Computed values

compound & space group & measured & functional & remark & volume [Å³ per atom] \\
\hline
Y$_3$Au$_4$Ga$_2$ & C2/m, #12 & - & r²SCAN & - & 21.0 \\
zinc-blende CuCl & F-43m, #216 & volume 19.90 Å³/atom (diffraction) & r2SCAN+D4 & - & 19.0 \\
Fe7Co & P4/mmm & - & SevenNet-0 (machine-learned potential) & doubtful: it relaxed to a cell whose proportions differ from the given one's by over 8% & 11.4 \\
Fe2BiSbO8 & Immm & - & HSE & not the ground state & 11.5 \\
La4Ni8AgAuSb6 & I-42m & - & MACE-MPA-0 (machine-learned potential) & - & 20.1 \\
Nb4Se3S3 & Pm & - & HISS+SOC & - & 19.0 \\
Pt2Au & P-3m1 & - & rVV10+SOC & - & 16.8 \\
Sc$_5$Sb$_4$Se & Immm, #71 & - & GGA-PBEsol & - & 23.5 \\
BaSrPt$_2$Pb$_6$ & Amm2, #38 & - & LDA & - & 28.5 \\
Heusler MnPd$_2$Sn & - & volume 16.25 Å³/atom (diffraction) & r2SCAN+rVV10 & - & 16.1 \\
ZrTiCoNiGe$_2$ & Pm, #6 & - & PET-OMat-S (machine-learned potential) & - & 14.9 \\
AlGaTe$_5$ & I-4, #82 & - & LDA & - & 29.1 \\
MgYAu$_2$ & P6$_3$/mmc, #194 & - & GGA-PBEsol & - & 20.6 \\
Li$_2$Sc$_2$TiRu$_3$O$_{12}$ & P1, #1 & - & SevenNet-l3i5 (machine-learned potential) & - & 10.4 \\
Ba$_3$Lu$_2$O$_6$ & I4/mmm, #139 & - & r2SCAN+rVV10 & - & 17.8 \\
LiAgUF$_8$ & I-4m2, #119 & - & LDA+U+SOC & - & 13.4 \\